Crystal, Space group, measured, Theory, Volume [Å³/atom]
H2P2ZrO6, P-3, H2P2ZrO6 (P-3m1): volume 12.89 Å³/atom (diffraction), rVV10, 12.7
InSiTe3, No. 162, -, SevenNet-l3i5+D3(BJ) (machine-learned potential), 30.7
Bi2In3Ca, No. 15, -, PBEsol, 28.2
CuAu2Ta, No. 123, -, PBEsol, 15.6
VTa2, No. 123, -, N12, 16.2
Al4CuNi2, No. 8, -, HSE06, 13.2
InBaGe, No. 156, -, PBEsol, 30.5
SmRu2Ge2, I4/mmm, volume 17.88 Å³/atom (diffraction), PET-OMat-S (machine-learned potential), 18.3
orthorhombic perovskite ZnGeO3, -, -, SevenNet-0 (machine-learned potential), 9.7
In3AlAg4Se8, No. 5, -, PET-OMat-S (machine-learned potential), 28.0
Pd2SrSi2, No. 139, -, SevenNet-l3i5 (machine-learned potential), 18.8
Ga2Sr2Ge, No. 12, -, r²SCAN, 27.1
NaClF2, R-3m, -, LDA, 15.8
Al4Ga2PtLa, No. 123, -, HSE06, 18.9
IrNaRb2Cl6, No. 164, -, r2SCAN+SOC, 28.5
Sc2Pt7RhIn6, Pm, -, PBEsol, 17.2
Zr2Hf2CN, No. 5, -, PBEsol, 16.1
Sc2Sb2Se3S3, No. 6, -, r2SCAN+rVV10, 24.9
Li2CaAg2P2, R-3m, -, PBEsol, 16.8
InCuPd2, No. 139, -, PBEsol, 14.9
VNbY2O8, No. 119, -, PET-MAD-S 1.6 (machine-learned potential), 13.9
CoV, No. 221, -, HSEsol, 11.9
Mg2HfO4, C2/m, -, PBEsol, 12.8
MoTa7, No. 139, -, r2SCAN+rVV10, 17.5